hexagonal diamond Si; PET-OMat-S (machine-learned potential) (remark: without LO-TO splitting); maximum zone-center phonon frequency (no LO-TO splitting): 506 1/cm; vs measured: highest zone-centre phonon = 516 cm⁻¹ (4-layer polytype, powder, Raman at room temperature)
ScPdCuGe2 [#119]; SevenNet-l3i5 (machine-learned potential) (remark: without LO-TO splitting); maximum zone-center phonon frequency (no LO-TO splitting): 306 1/cm
Hf4N [#221], -2.25% axial strain along [001] at fixed cross-section; PET-OMat-S (machine-learned potential) (remark: without LO-TO splitting); maximum zone-center phonon frequency (no LO-TO splitting): 536 1/cm
Ba3Al2MoO9 [#164]; HSE06 (remark: without LO-TO splitting); maximum zone-center phonon frequency (no LO-TO splitting): 766 1/cm
BaLaIr2Ge6 [#38]; PBEsol (remark: without LO-TO splitting); maximum zone-center phonon frequency (no LO-TO splitting): 261 1/cm
CrB-type YSi; r2SCAN (remark: without LO-TO splitting); maximum zone-center phonon frequency (no LO-TO splitting): 337 1/cm
CmPt2 [#227]; r2SCAN (remark: without LO-TO splitting); maximum zone-center phonon frequency (no LO-TO splitting): 219 1/cm
Sr2CdH6 [#225], in the Ba2CdH6 lattice; r2SCAN (remark: without LO-TO splitting); maximum zone-center phonon frequency (no LO-TO splitting): 1238 1/cm